Calculated properties

* BaLaNO in No. 26, neutral nitrogen self-interstitial, 32-atom cell: MS0 calculated widest gap near the Fermi level 0.835 eV, calculated gap between filled and empty levels 0.835 eV
* Ag2Ga2Se3Te in C2, S substituting for Se (site 1 of 2), 1 in 12: HSE06 calculated widest gap near the Fermi level 1.373 eV, calculated gap between filled and empty levels 1.373 eV
* AsBa2GaO in No. 2, neutral arsenic vacancy defect, 30-atom cell: HSE06 calculated widest gap near the Fermi level 0.217 eV, calculated gap between filled and empty levels 0.032 eV, net spin moment of the cell 1 μB, largest spin moment on one atom 0.083 μB
* AlN6Sc4Y in No. 6, scandium-site hafnium (site 4 of 4), 1 in 16: HSE06 (remark: doubtful: the cells may differ in a second way, such as a distortion that only some of them made, so their differences needn't come from the stated change) calculated widest gap near the Fermi level 1.181 eV
* vacancy-ordered double perovskite potassium hexachlorotitanate, neutral chlorine vacancy defect, 36-atom cell: DD-RSH-CAM (remark: doubtful) calculated widest gap near the Fermi level 3.455 eV, calculated gap between filled and empty levels 3.455 eV
* AgAlO2 in Pna21, Cu substituting for Ag, 1 in 8: HSE06 calculated widest gap near the Fermi level 1.757 eV, calculated gap between filled and empty levels 1.757 eV; vs expt.: undoped AgAlO2 (Pna21): band gap 2.83 eV
* ordered Si0.5Ge0.1Sn0.4 in No. 119: r2SCAN calculated widest gap near the Fermi level 0.470 eV, calculated gap between filled and empty levels 0.470 eV
* Cl6K3Y in No. 148, neutral chlorine self-interstitial, 30-atom cell: PBEsol calculated widest gap near the Fermi level 4.388 eV, calculated gap between filled and empty levels 0.519 eV
* AlN2Y in No. 115: TASK calculated widest gap near the Fermi level 2.008 eV, calculated gap between filled and empty levels 2.008 eV
* M-yttrium tantalate: PBEsol+U calculated widest gap near the Fermi level 4.060 eV, calculated gap between filled and empty levels 4.060 eV; vs expt.: band gap 5.0 eV (transmittance)
* AlSb in P42/mnm: HSE06 calculated widest gap near the Fermi level 1.326 eV, calculated gap between filled and empty levels 1.326 eV; vs expt.: AlSb (zincblende, F-43m): band gap 1.65 eV
* anticotunnite lithium oxide, lithium-site cadmium (3-fold site), 1 in 32: HSE06 calculated widest gap near the Fermi level 3.614 eV, calculated gap between filled and empty levels 1.036 eV, net spin moment of the cell 1 μB, largest spin moment on one atom 0.166 μB; vs expt.: undoped Li2O (Fm-3m): optical gap 6.6 eV (optical absorption)